YNi4Ga2Al [R-3m], (11-20) surface, 4.0 Å film
functional: HSE06
remark: doubtful: it includes the strain energy of another functional's geometry
specific surface energy: 1.6 J m⁻²

Co2TiO4 [Imma], neutral Ti-on-Co antisite (4-fold site), 28-atom cell, from the pure elements
functional: HSE06
remark: not the ground state; doubtful: it includes the strain energy of another functional's geometry
formation energy: -2.3 eV

intermetallic CrZn$_{4}$, (110) surface slab, parent-cubic {210} orientation, thickness of about 13 Å, with replacement of the outermost zinc by cadmium
functional: r²SCAN
total magnetic moment per atom: 0.7 μB per atom

tantalum phosphide (TaP) [I4$_{1}$md, No. 109], neutral P interstitial, P-rich environment, 36 atoms per supercell
functional: HSE06
remark: doubtful: it includes the strain energy of another functional's geometry
formation energy: 4.8 eV

wolframite-type magnesium molybdate [P2/c, No. 13]
functional: TASK
calculated widest gap in the density of states around E$_{F}$: 3.249 eV
calculated energy gap between occupied and unoccupied states: 3.249 eV
experiment: MgMoO4 (C2/m): band gap 4.97 eV (single crystal, optical absorption edge)

PbMn2O6 [P-31m], (11-20) surface, 9.8 Å film
functional: HSE06
remark: not the ground state
total magnetic moment per atom: 0.5 μB per atom

PdTe2 [P-3m1], S substituting for Te, 1 in 36
functional: PBEsol
DOS near E$_{F}$ (about ±0.4 eV): 0.472 states/eV per atom

intermetallic Ba$_{2}$NiCu (11$\bar{2}$0) [R3m, No. 160], film thickness 8.6 Å
functional: r²SCAN
average nearest-neighbor distance ⟨d$_{NN}$⟩: 2.712 Å
film thickness (nucleus to nucleus): 6.675 Å
separation of the closest pair of atoms: 2.322 Å

intermetallic CaRu$_{4}$Sn$_{6}$ (001) [I$\bar{4}$2m, No. 121], film thickness 14.7 Å
functional: r2SCAN+SOC
specific surface energy: 1.5 J m⁻²

B$_{4}$PAs$_{2}$Sb (11$\bar{2}$0) [R3m, No. 160], film thickness 3.4 Å
functional: HSE06
ionization potential (IP): 5.9 eV

rock-salt potassium bromide [Fm$\bar{3}$m, No. 225]
functional: HSE06
cell parameter a: 6.668 Å
D$_{calc}$: 2.666 g/cc
average nearest-neighbor distance ⟨d$_{NN}$⟩: 3.334 Å
separation of the closest pair of atoms: 3.334 Å
experiment: a = 6.59 Å (298 K), density 2.79 g/cm³

ordered Ga$_{0.75}$Al$_{0.25}$Sb [Amm2, No. 38], Pb atom occupying a Ga lattice site (site 2 of 2), 16.7% Pb-doped
functional: LAK
calculated energy gap between occupied and unoccupied states: 0.000 eV

Ca2Rh2Sb [C2/c], (100) surface, 19.2 Å film
functional: PBEsol
average nearest-neighbor distance ⟨d$_{NN}$⟩: 2.738 Å
film thickness (nucleus to nucleus): 17.31 Å
separation of the closest pair of atoms: 2.542 Å

LaCo2B2 [I4/mmm], neutral La vacancy, 25-atom cell, from the pure elements
functional: r²SCAN
formation energy: 3.6 eV

intermetallic RhCo$_{8}$ (100) [I4/mmm, No. 139], film thickness 11.2 Å
functional: HSE06
remark: doubtful: it includes the strain energy of another functional's geometry
specific surface energy: 2.1 J m⁻²

magnesium cadmium zinc oxide (MgCd$_{3}$Zn$_{2}$O$_{6}$) [Cm, No. 8], neutral O vacancy (site 6 of 6), 24-atom supercell, referenced to the pure elements
functional: LDA
remark: doubtful: it includes the strain energy of another functional's geometry
formation energy: 4.1 eV

potassium hexafluoroplatinate(V) (KPtF$_{6}$) [R$\bar{3}$m, No. 166]
functional: r2SCAN+SOC
DOS near E$_{F}$ (about ±0.4 eV): 0.420 states/eV per atom

intermetallic Zr$_{3}$Pt$_{3}$ZnAl$_{2}$ (010) [Amm2, No. 38], film thickness 12.2 Å
functional: HSEsol+SOC
WF: 4.0 eV

intermetallic W$_{3}$Au [Pm$\bar{3}$n, No. 223]
functional: r²SCAN
E$_{form}$: 0.4 eV atom⁻¹

silver cobalt fluoride (AgCoF$_{4}$) [Cmmm, No. 65], (010) face, film thickness 3.6 Å
functional: r2SCAN+rVV10
remark: not the ground state
largest single-site spin moment (m$_{max}$): 3.166 Bohr magnetons

CdHg$_{5}$S$_{2}$Te$_{4}$ [P3m1, No. 156], Se atom occupying a Te lattice site (site 3 of 4), on 1 of 12 sublattice sites
functional: PBEsol
substitution energy E$_{sub}$: -0.3 eV

YNpSb2 [P4/mmm], Zr substituting for Np, 1 in 8
functional: r²SCAN
DOS near E$_{F}$ (about ±0.4 eV): 0.319 states/eV per atom
spin polarization P close to the Fermi level: 48.96 %
net magnetic moment of the simulation cell (spin only): 28.12 Bohr magnetons
largest single-site spin moment (m$_{max}$): 3.813 Bohr magnetons

intermetallic TiRh$_{3}$In$_{2}$ [Cmmm, No. 65]
functional: r²SCAN
cell parameter a: 4.323 Å
unit-cell parameter b: 12.98 Å
c: 6.830 Å
D$_{calc}$: 10.16 g/cc
average nearest-neighbor distance ⟨d$_{NN}$⟩: 2.690 Å
mean Ti–neighbor distance (8 nearest neighbors): 2.662 Å

intermetallic MgLaZnIn (110) [F$\bar{4}$3m, No. 216], film thickness 5.1 Å
functional: HSEsol
WF: 3.4 eV